DFT results

[PBEsol] MgZn3Se4 (Pmm2): B0 = 60 GPa
[BEEF-vdW] Zr4SSe7 (P3m1): formation energy from the elements = -1.38 eV atom⁻¹
[r2SCAN] Rh2PtInB (P4/mmm): ρ = 12.29 g/cm³, mean distance to the closest neighbouring atom = 2.243 angstrom, lattice parameter along the a axis = 4.142 angstrom, lattice constant c = 4.146 angstrom, ⟨d⟩ from the Pt site to its 2 NNs = 2.073 angstrom
[PBEsol] Mg2Au3Zn3 (Amm2): N(E) within ~0.2 eV of EF = 0.227 states/eV per atom
[PBEsol] KRb2InF4 (Pm): hole conductivity effective mass (directional harmonic mean) = 1.080 mₑ
[PET-MAD-S 1.6 (machine-learned potential)] Pt4Si3Ge (Pm), -1% [001] uniaxial strain: lowest Γ-point phonon frequency excluding acoustic modes (imaginary reported as negative) = -29.75 1/cm
[PET-OMAD-S (machine-learned potential)] MgHgI2 (P6_3/mmc): formation energy from the elements = -0.82 eV atom⁻¹
[PET-OMat-S (machine-learned potential)] La2AsTe (R-3m): mean atomic volume = 31.8 A^3/atom
[MACE-MPA-0 (machine-learned potential)] VAuGa (P-62m) (remark: not the ground state; doubtful: it relaxed to a cell whose proportions differ from the given one's by over 8%): mean atomic volume = 15.7 A^3/atom
[HSE06] Hg2Ag3 (C2/m): lowest Γ-point phonon frequency excluding acoustic modes (imaginary reported as negative) = 59.92 1/cm
[PBE0] ScAgSe2 (P-3m1): theoretical electronic band gap = 2.01 eV
[PET-OMat-S (machine-learned potential)] W2IrRh (Pmm2): lowest Γ-point phonon frequency excluding acoustic modes (imaginary reported as negative) = 87.67 1/cm
[r2SCAN] nickel germanide (P4/nmm): mean atomic volume = 13.0 A^3/atom; vs expt.: NiGe (Pnma): volume = 13.40 Å³/atom (diffraction)
[PBEsol] LiBa2NS (P4/mmm): stiffness matrix element C33 = 89.32 GPa, stiffness matrix element C44 = 20.11 GPa, Poisson's ratio (Voigt–Reuss–Hill average) = 0.254, polycrystalline longitudinal elastic wave velocity vl = 4.345 km/s, polycrystalline shear wave velocity = 2.494 km/s, Debye temperature ΘD from the average sound velocity = 289.3 K
[PET-MAD-S 1.6 (machine-learned potential)] Cs2NaZnF6 (Fm-3m): lowest Γ-point phonon frequency excluding acoustic modes (imaginary reported as negative) = 78.91 1/cm
[HSE03] Ti4Ta4SiGe3 (Amm2): N(E) within ~0.4 eV of EF = 0.470 states/eV per atom
[r2SCAN] InAl3Sb4 (Pmm2), -1.6% uniaxial strain along [100]: lowest Γ-point phonon frequency excluding acoustic modes (imaginary reported as negative) = 47.56 1/cm, relative permittivity εr (electronic contribution, averaged over directions) = 11.06, directionally averaged long-wavelength refractive index = 3.325
[PBEsol] Rb3WO3F3 (R3): lowest Γ-point phonon frequency excluding acoustic modes (imaginary reported as negative) = 57.79 1/cm, relative permittivity εr (electronic contribution, averaged over directions) = 2.538, directionally averaged long-wavelength refractive index = 1.593, optical anisotropy Δn (ne − no) = -0.065
[LDA] rutile GeO2 (P42/mnm) (remark: without LO-TO splitting): highest optical phonon frequency at Γ = 840 1/cm; vs expt.: highest zone-centre phonon = 870 cm⁻¹ (rutile, B2g Raman)
[LDA] Zr2WN3 (C2/m): N(E) within ~0.4 eV of EF = 0.387 states/eV per atom
[SevenNet-0+D3(BJ) (machine-learned potential)] LaTeCl (Pmmn): mean atomic volume = 35.0 A^3/atom
[HSE06] Pb4CdTe5 (I4/m): average electron effective mass = 0.17 mₑ
[HSE06] aluminum niobate (Pnc2), +2.4% [100] uniaxial strain: lowest Γ-point phonon frequency excluding acoustic modes (imaginary reported as negative) = 147.0 1/cm
[r2SCAN] Cd2MgZn3O6 (P1) (remark: doubtful): relative permittivity εr (electronic contribution, averaged over directions) = 4.657, directionally averaged long-wavelength refractive index = 2.158